First-principles data

compound, symmetry, case, theory, remark, calculated band gap [eV], experimental value
MgVO4H2, "P21/c, monoclinic", -, HSE06 hybrid DFT, -, 2.58, -
LiBeAlF6, "P312, trigonal", -, HSE06 hybrid DFT, -, 10.70, -
Tm6TlIn, "Fm-3m, cubic", -, r2SCAN meta-GGA, 4f levels left out, 0.00, -
Li10Ti3Si2O15, "Cmc21, orthorhombic", start: r²SCAN, GW (G0W0 from r²SCAN), -, 7.58, -
CdGe2P2, "P1, triclinic", -, HSE06 hybrid DFT, -, 1.18, -
NiZrS2, P2/m, -, HSE06 hybrid DFT, -, 0.00, -
ordered BSe0.25S0.75, "Pm, monoclinic", -, HSE06 hybrid DFT, -, 2.83, -
RbCaYF6, P-6, -, HSE06 hybrid DFT, -, 9.36, -
TlAg3Te2, "Pm, monoclinic", -, DFT (PBE), -, 0.46, -
Sr3PCl3, "Pm-3m, cubic", -, r²SCAN+rVV10, -, 1.90, -
Cs2PtAs2, "Cmcm, orthorhombic", -, HSE06 hybrid DFT, -, 1.53, -
Li6Ge2C6Te5, "R-3m, rhombohedral", -, HSE06 hybrid DFT, -, 0.00, -
ordered Rb0.5K1.5PtC2, "P-3m1, trigonal", -, HSE06 hybrid DFT, -, 1.61, -
V3Cr2Al2C3, "R-3m, rhombohedral", ISPIN = 1, r2SCAN meta-GGA, -, 0.00, -
CeNi3B2, P6/mmm, -, r2SCAN meta-GGA, -, 0.00, -
BeWO4, F-43m, -, HSE06 hybrid DFT, -, 6.31, -
GdPd7Be, "F-43m, cubic", -, r2SCAN meta-GGA, -, 0.00, -
Rb3CrO4, "I-42m, tetragonal", -, DFT (PBE), -, 0.00, -
Ni6Al2B, "Fm-3m, cubic", -, r2SCAN meta-GGA, -, 0.00, -
Li3PO2F4, "Ama2, orthorhombic", -, HSE06 hybrid DFT, -, 8.23, -
germanium(II) selenide, "Cmcm, orthorhombic", -, HSE06 hybrid DFT, -, 0.79, "GeSe (Pnma): band gap 1.0 eV (single crystal, optical absorption)"
CuBe3AlSe5, "P1, triclinic", -, r²SCANh, -, 3.04, -
CdZnSiTe4, "I-4, tetragonal", -, HSE06 hybrid DFT, -, 1.93, -
KLa(O2)2, "I-42d, tetragonal", -, HSE06 hybrid DFT, -, 5.42, -